With r2SCAN, we obtain for BiNbO₄ (I4₁/a) a static dielectric constant of 46. Measurements on BiNbO4 (Pnna) find a static permittivity of 42.7 (ceramic, microwave, with 0.8 wt% V2O5 sintering aid, sintered 960 C). Calculations on Cd₃ZnS₄ (P-43m) with LDA (remark: doubtful) yield a static dielectric constant of 10. With r2SCAN+D4, we obtain for BaMgC2O6 (R-3) a static dielectric constant of 10. Calculations on Li₄BaAs₂ (R-3m) with PBEsol (remark: doubtful) yield a static dielectric constant of 20. With r2SCAN, we obtain for Rb2PdSeS (C2/m) a static dielectric constant of 9. With r2SCAN, we obtain for Sr₅SSe₄ (I4/mmm) (at p = 3 GPa) a static dielectric constant of 10. With PBEsol, we obtain for MgZrTiO₅ (Cmc2₁) (at p = 8 GPa) a static dielectric constant of 18. Calculations on Ba₂LaNbO₆ (C2/m) (uniaxial strain ∥ [010]: -1%) with PBEsol yield a static dielectric constant of 46. When unstrained Ba2LaNbO6 (C2/m) is measured, the static permittivity is 45 (Hakki-Coleman resonator). Calculations on Ca2V2O7 (P-1) with r2SCAN yield a static dielectric constant of 14. Calculations on Rb2TeO2F4 (I4/m) with r2SCAN+D3(BJ) yield a static dielectric constant of 5. Calculations on Ta₂O₅ (C2/m) with PBEsol (remark: doubtful: a label or description may not fit the structure that was computed) yield a static dielectric constant of 16. When Ta2O5 (amorphous) is measured, the static permittivity is 23. Calculations on Ba₂SrS₃ (P-3m1) with PBEsol yield a static dielectric constant of 14. With r2SCAN+D3(BJ), we obtain for Rb₂CaZnF₆ (Fm-3m) a static dielectric constant of 8. With PBEsol, we obtain for Cs₂PbBr₄ (C2/m) (+2% biaxial strain in (010), no Poisson relaxation) a static dielectric constant of 13. With PBEsol, we obtain for Ga₄CO₄ (Cmc2₁) a static dielectric constant of 8. With r2SCAN, we obtain for Na3AsS4 (Pmn21) a static dielectric constant of 5.